{"formula": "Ta5Rh", "sg": "Cmmm", "xc": "r2SCAN", "lattice constant a [Å]": 3.277, "lattice constant b [Å]": 13.62, "lattice constant c [Å]": 4.618, "density [g/cm³]": 16.23, "mean distance to the nearest neighbour [Å]": 2.780, "shortest distance from Ta to its first shell of neighbours [Å]": 2.759}
{"formula": "C6H5N3OSe", "sg": "P21", "case": "external pressure of 6 GPa", "xc": "rVV10", "lattice constant a [Å]": 7.533, "lattice constant b [Å]": 3.425, "lattice constant c [Å]": 10.98, "density [g/cm³]": 2.533, "mean distance to the nearest neighbour [Å]": 1.237, "mean distance from the Se site to its 2 nearest neighbours [Å]": 1.863}
{"formula": "TaSn2S6", "sg": "R-3", "xc": "r2SCAN+rVV10", "lattice constant a [Å]": 6.345, "lattice constant c [Å]": 17.56, "density [g/cm³]": 4.969, "mean distance to the nearest neighbour [Å]": 2.497, "shortest distance from Ta to its first shell of neighbours [Å]": 2.470, "longest distance from Ta to its first shell of neighbours [Å]": 2.470}
{"formula": "γ-Ba4Ta2O9", "sg": "P63/m", "case": "uniaxial strain ε = +1.2% along [1-100]", "xc": "HSE06", "lattice constant a [Å]": 6.140, "lattice constant c [Å]": 16.44, "density [g/cm³]": 6.580, "mean distance to the nearest neighbour [Å]": 2.147, "shortest distance from Ta to its first shell of neighbours [Å]": 1.891, "longest distance from Ta to its first shell of neighbours [Å]": 1.894, "experimental value": "unstrained Ba4Ta2O9 (P63/m): a = 6.189, c = 16.128 Å (diffraction)"}
{"formula": "InPd6Te", "sg": "P4/mmm", "case": "+1% uniaxial strain along [110]", "xc": "r2SCAN", "lattice constant a [Å]": 4.034, "lattice constant c [Å]": 8.036, "density [g/cm³]": 11.19, "mean distance to the nearest neighbour [Å]": 2.833, "shortest distance from Pd to its first shell of neighbours [Å]": 2.832, "longest distance from Pd to its first shell of neighbours [Å]": 2.869}
{"formula": "V2FeNi3", "sg": "P4/mmm", "xc": "PBEsol", "lattice constant a [Å]": 2.479, "lattice constant c [Å]": 10.92, "density [g/cm³]": 8.264, "mean distance to the nearest neighbour [Å]": 2.479}
{"formula": "ZrPd8", "sg": "I4/mmm", "case": "external pressure of 4 GPa", "xc": "r2SCAN", "lattice constant a [Å]": 8.327, "lattice constant c [Å]": 3.933, "density [g/cm³]": 11.48, "mean distance to the nearest neighbour [Å]": 2.772, "shortest distance from Pd to its first shell of neighbours [Å]": 2.770, "longest distance from Pd to its first shell of neighbours [Å]": 2.787}
{"formula": "Pt2Cu3Au3", "sg": "P2/m", "xc": "r2SCAN", "lattice constant a [Å]": 4.686, "lattice constant b [Å]": 2.784, "lattice constant c [Å]": 9.244, "density [g/cm³]": 16.26, "mean distance to the nearest neighbour [Å]": 2.668, "β of the conventional cell [°]": 97.10}
{"formula": "BaY2Se3", "sg": "P-3m1", "case": "ordered, space group C2/m", "xc": "r2SCAN", "lattice constant a [Å]": 4.209, "lattice constant c [Å]": 10.65, "density [g/cm³]": 5.610, "mean distance to the nearest neighbour [Å]": 2.961}
{"formula": "ZnAt2", "sg": "I-42d", "xc": "HSE06", "lattice constant a [Å]": 6.710, "lattice constant c [Å]": 11.70, "density [g/cm³]": 6.122, "mean distance to the nearest neighbour [Å]": 2.731}
{"formula": "ordered WSe1.25S0.75", "sg": "Cm", "case": "uniaxial strain ε = +0.75% along [010]", "xc": "r2SCAN+D3(BJ)", "lattice constant a [Å]": 26.29, "lattice constant b [Å]": 3.274, "lattice constant c [Å]": 5.610, "density [g/cm³]": 8.614, "mean distance to the nearest neighbour [Å]": 2.455, "shortest distance from S to its first shell of neighbours [Å]": 2.396}
{"formula": "HfRh5", "sg": "Cmmm", "case": "biaxially strained by +0.5% in the (001) plane", "xc": "r2SCAN", "lattice constant a [Å]": 3.888, "lattice constant b [Å]": 11.80, "lattice constant c [Å]": 3.849, "density [g/cm³]": 13.04, "mean distance to the nearest neighbour [Å]": 2.706, "shortest distance from Hf to its first shell of neighbours [Å]": 2.735}
{"formula": "Ge5Se7", "sg": "C2/m", "xc": "r2SCAN", "lattice constant a [Å]": 12.88, "lattice constant b [Å]": 3.722, "lattice constant c [Å]": 12.43, "density [g/cm³]": 5.209, "mean distance to the nearest neighbour [Å]": 2.556, "β of the conventional cell [°]": 101.4}
{"formula": "Sb4Ta2O11", "sg": "P-1", "xc": "r2SCAN", "lattice constant a [Å]": 6.665, "lattice constant b [Å]": 7.555, "lattice constant c [Å]": 10.09, "density [g/cm³]": 6.819, "mean distance to the nearest neighbour [Å]": 1.980, "shortest distance from Sb to its first shell of neighbours [Å]": 1.984}
{"formula": "Ba2ZnS3", "sg": "Pnma", "xc": "HSE06", "lattice constant a [Å]": 12.07, "lattice constant b [Å]": 4.218, "lattice constant c [Å]": 12.67, "density [g/cm³]": 4.491, "mean distance to the nearest neighbour [Å]": 2.631, "experimental value": "a = 12.05, b = 4.21, c = 12.65 Å (diffraction, on the paper's own axes), density = 4.52 g/cm³ (orthorhombic, calculated from lattice parameters)"}
{"formula": "C6H16B2Cl4N2", "sg": "P-1", "xc": "HSE06+D3", "lattice constant a [Å]": 6.413, "lattice constant b [Å]": 6.937, "lattice constant c [Å]": 7.849, "density [g/cm³]": 1.556, "mean distance to the nearest neighbour [Å]": 1.247, "shortest distance from C to its first shell of neighbours [Å]": 1.083}
{"formula": "MgZr3C2", "sg": "P63/mmc", "xc": "r2SCAN", "lattice constant a [Å]": 3.344, "lattice constant c [Å]": 21.30, "density [g/cm³]": 5.184, "mean distance to the nearest neighbour [Å]": 2.458}
{"formula": "Fe2Co4Si3Ge", "sg": "Pmm2", "case": "uniaxial strain ε = +1% along [001]", "xc": "PBEsol", "lattice constant a [Å]": 3.717, "lattice constant b [Å]": 4.819, "lattice constant c [Å]": 6.572, "density [g/cm³]": 7.113, "mean distance to the nearest neighbour [Å]": 2.349, "shortest distance from Si to its first shell of neighbours [Å]": 2.300}
{"formula": "Ba3BiO", "sg": "Pm-3m", "case": "biaxially strained by -1% in the (111) plane", "xc": "r2SCAN", "lattice constant a [Å]": 5.421, "density [g/cm³]": 6.640, "mean distance to the nearest neighbour [Å]": 2.931, "shortest distance from O to its first shell of neighbours [Å]": 2.711, "longest distance from O to its first shell of neighbours [Å]": 2.711, "strain normal to the (111) plane [%]": 0.754}
{"formula": "In3Al2N2P3", "sg": "R3m", "case": "biaxially strained by -3% in the (0001) plane", "xc": "r2SCAN", "lattice constant a [Å]": 3.677, "lattice constant c [Å]": 47.26, "density [g/cm³]": 4.677, "mean distance to the nearest neighbour [Å]": 2.195, "shortest distance from In to its first shell of neighbours [Å]": 2.157, "longest distance from In to its first shell of neighbours [Å]": 2.550}
{"formula": "C8H6Se2", "sg": "P21/c", "xc": "r2SCAN+D3(BJ)", "lattice constant a [Å]": 9.357, "lattice constant b [Å]": 5.730, "lattice constant c [Å]": 7.843, "density [g/cm³]": 2.244, "mean distance to the nearest neighbour [Å]": 1.215, "β of the conventional cell [°]": 113.7}
{"formula": "Mg3Al2Se6", "sg": "R3", "xc": "HSE06", "lattice constant a [Å]": 7.162, "lattice constant c [Å]": 19.68, "density [g/cm³]": 3.423, "mean distance to the nearest neighbour [Å]": 2.428}
{"formula": "Y2CF2", "sg": "P-3m1", "xc": "PBEsol", "lattice constant a [Å]": 3.627, "lattice constant c [Å]": 6.327, "density [g/cm³]": 5.249, "mean distance to the nearest neighbour [Å]": 2.387, "experimental value": "a = 3.665, c = 6.297 Å (300 K, powder XRD)"}
{"formula": "Mg2PbCl6", "sg": "P-31m", "case": "biaxially strained by +3% in the (0001) plane", "xc": "HSE06", "lattice constant a [Å]": 6.691, "lattice constant c [Å]": 6.038, "density [g/cm³]": 3.323, "mean distance to the nearest neighbour [Å]": 2.580, "shortest distance from Mg to its first shell of neighbours [Å]": 2.534, "longest distance from Mg to its first shell of neighbours [Å]": 2.534}